DFT results

Q: What does r²SCAN give for Zr2Cu (No. 140)?
A: The lowest optical vibration at Γ is -30 cm⁻¹ and the highest vibration at Γ, without the longitudinal shift is 240 cm⁻¹.

Q: What does HSE give for perovskite ThTaN3?
A: The calculated least direct gap is 0.88 eV.

Experiment gives LiCoO2 (R-3m) a density of 5.03 g/cm³.
Task: estimate the r²SCAN result for HT-LiCoO2.
Answer: density 5.12 g/cm³, energy above competing phases -53 meV/atom and cohesive energy 4.75 eV/atom

Task: estimate the GGA-PBEsol result for Na2PdZnH6 (No. 225).
Answer: magnetic moment 0.00 μB per atom

Task: estimate the r2SCAN+rVV10 result for Pb2SeI2 (No. 164).
Answer: density 6.78 g/cm³, energy above competing phases 8 meV/atom and cohesive energy 3.06 eV/atom

Task: estimate the HSE result for Sr2BiAlO6 (No. 148).
Answer: calculated least direct gap 2.28 eV

Q: What does r2SCAN+rVV10 give for InGaS3 (R3m) (orbitals: Ga In S)?
A: The calculated excess of a free layer's least direct gap over its band gap is 0.00 eV, the depth of a free layer's highest filled level below the vacuum's is 6.34 eV, the step in the vacuum level across a free layer is 1.74 eV, the calculated excess of a free layer's band gap over the crystal's is -0.09 eV and the net moment of a free layer is 0 μB per nm².

Experimentally, PtO2 (phase not stated) has a density of 10200 kg/m³ (298 K).
Q: What does r²SCAN give for β-PtO2 (Pnnm)?
A: The density is 11.73 g/cm³, the energy above competing phases is -171 meV/atom and the cohesive energy is 4.41 eV/atom.

Q: What does PBEsol, quasi-harmonic to first order give for Li2TmTl5 (P4/mmm)?
A: The mean linear thermal expansion at 300 K by PBEsol is 29.1 10⁻⁶/K and the mean Grüneisen parameter at 300 K by PBEsol is 2.00.

Task: estimate the HSE result for BiHg2BeF7 (Cc).
Answer: calculated band gap 3.83 eV

Experimentally, TiSi2 (Fddd) has a plasma energy of 4.2 eV (optical).
Q: What does r²SCAN give for C54 TiSi2 (No. 70)?
A: The phonon-limited resistivity at 300 K along the best direction in r2SCAN is 10.35 μΩ cm, the ratio of the highest to the lowest resistivity by direction in r2SCAN is 1.13, the phonon-limited resistivity at 77 K by Ziman's formula in r2SCAN is 0.73 μΩ cm, the rise of the phonon-limited resistivity with temperature at 300 K in r2SCAN is 0.424 % per K, the Drude lifetime of the electrons at 300 K in r2SCAN is 15.5 fs and the plasma energy in r2SCAN is 5.32 eV.

Task: estimate the r2SCAN+rVV10 with independent particles and HSE06's gap, at long wavelengths result for B2S3 (No. 188).
Answer: long-wave birefringence by independent particles 0.602 and long-wave refractive index by independent particles 2.15

Task: estimate the r²SCAN result for LiZnI5 (P2).
Answer: density 3.83 g/cm³ and cohesive energy 1.97 eV/atom

Task: estimate the an independent-particle absorption spectrum (r2SCAN+rVV10, shifted to HSE06's gap) result for In2ZrCl6 (Fm-3m) (gap: HSE06, wavelength: 589, thickness: 500).
Answer: calculated height of the onset of absorption above the band gap 0.50 eV, spread of the onset of absorption between polarisations 0.00 eV, absorption coefficient at 589 nm 0.00 per μm, limiting solar efficiency of a film 500 nm thick 0.0 % and Abbe number 18.0

When ThNCl (P4/nmm) is measured, the band gap is 3.79 eV (UV-vis diffuse reflectance).
Q: What does HSE give for ThNCl (No. 129)?
A: The calculated least direct gap is 3.87 eV and the calculated band gap with spin-orbit coupling is 3.49 eV.

Task: estimate the r2SCAN+rVV10 result for Na2LiRhSn4 (P4/mmm).
Answer: width of the hyperbolic range of photon energy 0.00 eV, chroma C* 5, lightness L* 79, redness a* 2, yellowness b* 4 and least plasma energy over polarisations 3.52 eV